DFT results

Calculations on Ta2RuPt (No. 65) (+1.6% uniaxial strain parallel to [001]) with r2SCAN-L yield a DOS within ~0.2 eV of E_F of 0.544 states/eV per atom.
Calculations on KSnAs (P63mc) with LDA yield an electron effective mass of 0.10 m0.
With PET-OMat-S (machine-learned potential), we obtain for Cu2ZnHfS4 (No. 82) (remark: without LO-TO splitting) a top zone-centre optical mode of 364 cm-1.
With TASK, we obtain for FeP4 (C2221) (remark: doubtful) a directionally averaged hole effective mass (harmonic mean) of 0.814 m0.
With HSE06+D3(BJ), we obtain for HfPt2S3Se3 (No. 156) a theoretical direct gap E_g,dir of 1.541 eV.
Calculations on Ag3BiSe4 (No. 121) ((001)-plane biaxial strain: -1.2%) with r²SCAN yield a DOS within ~0.2 eV of E_F of 0.514 states/eV per atom, a strain-induced change in total energy of 0.715 meV per atom and a mean biaxial stress (tension positive) of -0.333 GPa.
With r²SCAN, we obtain for In5AlSb6 (No. 156) a D_calc of 5.387 g cm⁻³, an average distance from each atom to its closest neighbor of 2.793 Å, a cell length a of 4.591 Å, a c-axis length of 22.48 Å and a ⟨d⟩ from the Sb site to its 4 NNs of 2.812 Å.
Calculations on SrMg2Ag2 (No. 139) with rev-vdW-DF2 (remark: doubtful: it includes the strain energy of another functional's geometry) yield a formation enthalpy of -0.3 eV per atom.
Calculations on Pb3Ti2SnO9 (No. 8) with revTPSS (remark: doubtful) yield an electron effective mass of 1.36 m0.
With evGW@r2SCAN, we obtain for Pb7SnS8 (Fm-3m) (remark: doubtful: the gap is so narrow that the bands may be crossed or inverted) a theoretical band-gap energy of 0.1 eV.
With MACE-MPA-0 (machine-learned potential), we obtain for Gd2CoAl4Sn2 (No. 139) a formation enthalpy of -0.6 eV per atom.
Calculations on C6H2F4 (No. 14) (under an applied pressure of 6 GPa) with HSE06+D3(BJ) yield a volume per atom of 9 Å3/atom. When C6H2F4 (P21/c) at ambient pressure is measured, the volume is 11.81 Å³/atom (173 K, diffraction).
Calculations on TaNbCo6 (No. 25) with MACE-MPA-0 (machine-learned potential) yield a K_0 of 220 GPa.
With MACE-MPA-0 (machine-learned potential), we obtain for Hg3Zn4S5Se2 (R3m) a formation enthalpy of -0.5 eV per atom.
Calculations on YBiTe (P4/nmm) with r²SCAN yield a formation enthalpy of -1.2 eV per atom.
Calculations on KC2N2I (No. 12) (+2% uniaxial strain parallel to [010]) with HSE06 yield a theoretical band-gap energy of 5.9 eV.